formula	space group	system	functional	remark	electron affinity (EA) [eV]	experiment
LiGaSSe	Pmn21	(100) facet, 9.7 Å film	HSE06@PBE	-	3.5	-
ZrO2	-	(100) slab, about 8 Å thick, with S for the outermost O	DFT-PBE	-	5.1	-
alpha-HGaO2	Pnma	(010) facet, 7.4 Å film	DFT-PBE	-	4.0	-
BiSbSeTe2	R3m	ultrathin sheet, 2 layers	hybrid DFT (HSE06)	doubtful	4.6	-
In5PAs4	R3m	(11-20) surface, 8.6 Å film	DFT (r2SCAN)	-	4.0	-
InSe	-	sheet	HSE03	-	3.6	-
CsBiF6	R-3	(11-20) facet, 4.0 Å film	DFT-PBE	-	6.1	-
ScSbSeTe2	R3m	ultrathin sheet, 1 layer	optB88-vdW	doubtful	4.9	-
SnS2	Fd-3m	(001) surface, 5.3 Å film	DFT-PBE	-	4.8	SnS2 (2H polytype, hexagonal layered, P-3m1): electron affinity 4.16 eV (single crystal, (001) face, 300 K, IPES and XPS secondary electron cut-off)
InCr3O4Cl4	Pmm2	ultrathin sheet, 1 layer	rVV10	doubtful	4.8	-
HfSSe	C2/m	sheet, 3 layers	DFT (LDA)	-	5.5	-
zinc-blende InN	-	(110) facet, 16.1 Å film	DFT-PBE	-	4.9	InN (P63mc): electron affinity 5.7 eV
Ga2AlNP2	Imm2	(100) facet, 7.2 Å film	DFT (r2SCAN)	-	4.5	-
GeO2	-	(101) slab, about 7 Å thick, with S for the outermost O	DFT (LDA)	-	5.3	-
GaAs	-	(110) facet, 16.3 Å film	rSCAN	-	4.2	electron affinity 4.07 eV (single crystal, (110) face, photoelectric threshold minus gap)
B4N3P	Cm	(010) surface, 5.5 Å film	DFT-PBE	doubtful: the cells may differ in a second way, such as a distortion that only some of them made, so their differences needn't come from the stated change	3.0	-